Computed values

Calculations on calcium platinum silicide (CaPt$_3$Si) (I4mm) with SevenNet-l3i5 (machine-learned potential) yield an elastic stiffness coefficient c$_{44}$ of 38.45 GPa, a Poisson's ratio (Hill) of 0.372, a longitudinal wave velocity of the polycrystalline aggregate of 3.939 km s⁻¹, a polycrystalline transverse sound velocity of 1.779 km s⁻¹ and a Debye temperature from elastic wave velocities of 227.8 K.
Calculations on the Ba-Cd compound Ba$_5$Cd$_6$ (P$\bar{6}$m2) with PET-OMat-S (machine-learned potential) yield an elastic stiffness coefficient c$_{44}$ of 5.23 GPa, a maximum zone-centre vibrational frequency of the computational cell of 124.5 cm-1, a Poisson's ratio (Hill) of 0.367, a longitudinal wave velocity of the polycrystalline aggregate of 2.209 km s⁻¹, a polycrystalline transverse sound velocity of 1.012 km s⁻¹ and a Debye temperature from elastic wave velocities of 101.6 K.
Calculations on the Ti-Co-Zn compound Ti$_3$CoZn$_2$ (P4/mmm) with MACE-MPA-0 (machine-learned potential) yield an elastic stiffness coefficient c$_{44}$ of 32.01 GPa, a Poisson's ratio (Hill) of 0.377, a longitudinal wave velocity of the polycrystalline aggregate of 5.184 km s⁻¹, a polycrystalline transverse sound velocity of 2.302 km s⁻¹ and a Debye temperature from elastic wave velocities of 315.3 K.
With PET-OMAD-S (machine-learned potential), we obtain for the Cu-Al compound CuAl$_8$ (I4/mmm) an elastic stiffness coefficient c$_{44}$ of 36.94 GPa, a Poisson's ratio (Hill) of 0.307, a longitudinal wave velocity of the polycrystalline aggregate of 6.218 km s⁻¹, a polycrystalline transverse sound velocity of 3.279 km s⁻¹ and a Debye temperature from elastic wave velocities of 437.8 K.
With PET-OMat-S (machine-learned potential), we obtain for TaMoO4 (I41md) (remark: doubtful: it relaxed to a cell whose proportions differ from the given one's by over 8%) an elastic stiffness coefficient c$_{44}$ of 82.75 GPa, a Poisson's ratio (Hill) of 0.318, a longitudinal wave velocity of the polycrystalline aggregate of 6.446 km s⁻¹, a polycrystalline transverse sound velocity of 3.329 km s⁻¹ and a Debye temperature from elastic wave velocities of 478.9 K.
Calculations on NaFeP (P4/nmm) with PET-OMat-S (machine-learned potential) yield an elastic stiffness coefficient c$_{44}$ of 31.09 GPa, a Poisson's ratio (Hill) of 0.211, a longitudinal wave velocity of the polycrystalline aggregate of 5.243 km s⁻¹, a polycrystalline transverse sound velocity of 3.173 km s⁻¹ and a Debye temperature from elastic wave velocities of 413.3 K.
With MACE-MPA-0 (machine-learned potential), we obtain for tantalum tungsten silicide (Ta$_2$WSi$_2$) (P4/mbm) an elastic stiffness coefficient c$_{44}$ of 174.8 GPa, a Poisson's ratio (Hill) of 0.306, a longitudinal wave velocity of the polycrystalline aggregate of 5.955 km s⁻¹, a polycrystalline transverse sound velocity of 3.151 km s⁻¹ and a Debye temperature from elastic wave velocities of 428.0 K.
With PET-OMat-S (machine-learned potential), we obtain for the V-Mo-Al compound V$_2$MoAl (P4$_2$/mmc) an elastic stiffness coefficient c$_{44}$ of 55.57 GPa and a Poisson's ratio (Hill) of 0.343.
Calculations on the Mg-Bi compound Mg$_3$Bi$_2$ (R$\bar{3}$c) with PBEsol yield an elastic stiffness coefficient c$_{44}$ of 9.51 GPa, a Poisson's ratio (Hill) of 0.332, a longitudinal wave velocity of the polycrystalline aggregate of 3.055 km s⁻¹, a polycrystalline transverse sound velocity of 1.533 km s⁻¹ and a Debye temperature from elastic wave velocities of 168.6 K. Measurements on Mg3Bi2 (P-3m1) find a longitudinal speed of sound of 3.12 km/s (polycrystal, resonant ultrasound spectroscopy), a transverse speed of sound of 1.522 km/s (polycrystal, resonant ultrasound spectroscopy) and a Debye temperature of 175 K (single crystal, calorimetric, T^3 term of low-temperature heat capacity).
With MEAM (force field), we obtain for the Fe-Pt compound FePt$_8$ (I4/mmm) an elastic stiffness coefficient c$_{44}$ of 85.73 GPa, a Poisson's ratio (Hill) of 0.384, a longitudinal wave velocity of the polycrystalline aggregate of 4.268 km s⁻¹, a polycrystalline transverse sound velocity of 1.850 km s⁻¹ and a Debye temperature from elastic wave velocities of 254.0 K.
Calculations on MgAg$_2$SiS$_4$ (I$\bar{4}$2m) with MACE-MPA-0+D3(BJ) (machine-learned potential) yield an elastic stiffness coefficient c$_{44}$ of 14.35 GPa, a Poisson's ratio (Hill) of 0.408, a longitudinal wave velocity of the polycrystalline aggregate of 4.555 km s⁻¹, a polycrystalline transverse sound velocity of 1.793 km s⁻¹ and a Debye temperature from elastic wave velocities of 218.0 K.
Calculations on the Ni-Cu-Al compound NiCu$_2$Al (I$\bar{4}$m2) with MACE-MPA-0 (machine-learned potential) yield an elastic stiffness coefficient c$_{44}$ of 106.9 GPa, a Poisson's ratio (Hill) of 0.323, a longitudinal wave velocity of the polycrystalline aggregate of 5.504 km s⁻¹, a polycrystalline transverse sound velocity of 2.812 km s⁻¹ and a Debye temperature from elastic wave velocities of 409.9 K.
Calculations on the Rh-Cu-In compound RhCu$_2$In (I$\bar{4}$m2) with MACE-MPA-0 (machine-learned potential) yield an elastic stiffness coefficient c$_{44}$ of 62.17 GPa, a Poisson's ratio (Hill) of 0.355, a longitudinal wave velocity of the polycrystalline aggregate of 4.320 km s⁻¹, a polycrystalline transverse sound velocity of 2.047 km s⁻¹ and a Debye temperature from elastic wave velocities of 279.3 K.
Calculations on Mn$_6$CN$_2$ (P$\bar{3}$1m) with r2SCAN (remark: doubtful) yield an elastic stiffness coefficient c$_{44}$ of 111.8 GPa, a Poisson's ratio (Hill) of 0.255, a longitudinal wave velocity of the polycrystalline aggregate of 6.810 km s⁻¹, a polycrystalline transverse sound velocity of 3.905 km s⁻¹ and a Debye temperature from elastic wave velocities of 598.0 K.
Calculations on Ca9In4 (I4/m) with PET-OMat-S (machine-learned potential) yield an elastic stiffness coefficient c$_{44}$ of 16.31 GPa, a Poisson's ratio (Hill) of 0.333, a longitudinal wave velocity of the polycrystalline aggregate of 3.518 km s⁻¹, a polycrystalline transverse sound velocity of 1.761 km s⁻¹ and a Debye temperature from elastic wave velocities of 182.7 K.
With PBEsol+D3(BJ), we obtain for Al$_2$TeSe$_4$ (I4/m) an elastic stiffness coefficient c$_{44}$ of 24.47 GPa, a Poisson's ratio (Hill) of 0.194, a longitudinal wave velocity of the polycrystalline aggregate of 3.869 km s⁻¹, a polycrystalline transverse sound velocity of 2.384 km s⁻¹ and a Debye temperature from elastic wave velocities of 272.3 K.
With PET-OMAD-S (machine-learned potential), we obtain for the Hf-Pt-Ga-Bi compound Hf$_2$Pt$_2$GaBi (I$\bar{4}$2d) an elastic stiffness coefficient c$_{44}$ of 65.81 GPa, a maximum zone-centre vibrational frequency of the computational cell of 195.1 cm-1, a Poisson's ratio (Hill) of 0.315, a longitudinal wave velocity of the polycrystalline aggregate of 3.984 km s⁻¹, a polycrystalline transverse sound velocity of 2.071 km s⁻¹ and a Debye temperature from elastic wave velocities of 251.4 K.
Calculations on CsK2InBr4 (I4/mmm) with LDA yield an elastic stiffness coefficient c$_{44}$ of 4.00 GPa, a maximum zone-centre vibrational frequency of the computational cell of 144.2 cm-1, a Poisson's ratio (Hill) of 0.328, a longitudinal wave velocity of the polycrystalline aggregate of 3.038 km s⁻¹, a polycrystalline transverse sound velocity of 1.538 km s⁻¹ and a Debye temperature from elastic wave velocities of 156.9 K.
With MACE-MPA-0 (machine-learned potential), we obtain for Y$_2$Sc$_2$CSn$_2$ (I4/mmm) an elastic stiffness coefficient c$_{44}$ of 39.68 GPa, a Poisson's ratio (Hill) of 0.218, a longitudinal wave velocity of the polycrystalline aggregate of 5.237 km s⁻¹, a polycrystalline transverse sound velocity of 3.143 km s⁻¹ and a Debye temperature from elastic wave velocities of 365.8 K.
Calculations on WMoCr (P4/nmm) with MACE-MPA-0 (machine-learned potential) yield an elastic stiffness coefficient c$_{44}$ of 84.85 GPa, a Poisson's ratio (Hill) of 0.336, a longitudinal wave velocity of the polycrystalline aggregate of 5.987 km s⁻¹, a polycrystalline transverse sound velocity of 2.974 km s⁻¹ and a Debye temperature from elastic wave velocities of 406.7 K.
Calculations on Zr4S3OH4Br4 (R3m) with SevenNet-l3i5+D3(BJ) (machine-learned potential) yield an elastic stiffness coefficient c$_{44}$ of 5.48 GPa, a maximum zone-centre vibrational frequency of the computational cell of 1920 cm-1, a ΔH$_{mix}$ relative to ZrSHBr (R3m) and ZrOHBr (R3m) of 1.105 meV atom⁻¹ and a Poisson's ratio (Hill) of 0.332.
With r2SCAN, we obtain for ordered Rb$_{1.5}$KLi$_{0.5}$Bi (R$\bar{3}$m) an elastic stiffness coefficient c$_{44}$ of 2.29 GPa and a Poisson's ratio (Hill) of 0.299.
With Stillinger-Weber (force field), we obtain for ordered ZnS$_{0.5}$Te$_{0.5}$ (I$\bar{4}$2d) an elastic stiffness coefficient c$_{44}$ of 44.19 GPa, a Poisson's ratio (Hill) of 0.332, a longitudinal wave velocity of the polycrystalline aggregate of 5.241 km s⁻¹, a polycrystalline transverse sound velocity of 2.630 km s⁻¹ and a Debye temperature from elastic wave velocities of 303.7 K.
With MACE-MPA-0 (machine-learned potential), we obtain for nickel palladium silicide (NiPdSi) (P$\bar{6}$2m) an elastic stiffness coefficient c$_{44}$ of 84.12 GPa, a Poisson's ratio (Hill) of 0.403, a longitudinal wave velocity of the polycrystalline aggregate of 5.079 km s⁻¹, a polycrystalline transverse sound velocity of 2.044 km s⁻¹ and a Debye temperature from elastic wave velocities of 294.5 K.